DFT results

| crystal | space group | case | theory | remark | highest optical phonon frequency at Γ [cm⁻¹] | lab value |
|---|---|---|---|---|---|---|
| Cs<sub>2</sub>Na<sub>2</sub>TiTe<sub>4</sub> | C222 | - | HSE | without LO-TO splitting | 289 | - |
| Hf<sub>2</sub>Ge | I4/mcm | -3% biaxial strain in the (001) plane, other dimensions held | HSE | without LO-TO splitting | 272 | - |
| SnGeSe3 | R-3 | - | rVV10 | without LO-TO splitting | 162 | - |
| Mn<sub>2</sub>N | P6<sub>3</sub>/mmc | at 4 GPa | PET-OMat-S (machine-learned potential) | without LO-TO splitting | 574 | - |
| Cu2GeSeTe2 | Cmc21 | - | GGA-PBEsol | without LO-TO splitting | 225 | - |
| MgLi<sub>2</sub>SnTe<sub>4</sub> | I-4 | - | PET-OMAD-S (machine-learned potential) | without LO-TO splitting | 333 | - |
| HfZr<sub>5</sub>N<sub>6</sub> | P-6m2 | - | GGA-PBEsol | without LO-TO splitting | 647 | - |
| ZnTe | P6<sub>4</sub>22 | -1.2% biaxial strain in the (11-20) plane | HSE | without LO-TO splitting | 199 | unstrained ZnTe (zinc blende, F-43m): highest zone-centre phonon = 177 cm⁻¹ (single crystal, 300 K, off-resonance Raman) |
| HfZrGe<sub>2</sub> | R-3m | - | PET-MAD-S 1.6 (machine-learned potential) | without LO-TO splitting | 239 | - |
| Y2TeSeF2 | C2/m | - | GGA-PBEsol | without LO-TO splitting | 433 | - |
| In<sub>3</sub>GaSbAs<sub>3</sub> | Amm2 | - | LDA | without LO-TO splitting | 238 | - |
| Hf<sub>4</sub>Au<sub>4</sub>InGa<sub>3</sub> | P-43m | at 2 GPa | r²SCAN | without LO-TO splitting | 198 | - |